{"formula": "rock-salt CdS", "sg": "Fm-3m", "expt.": "CdS (F-43m): volume 24.81 Å³/atom (diffraction)", "xc": "PET-OMAD-S (machine-learned potential)", "atomic volume [Å3/atom]": 19.7}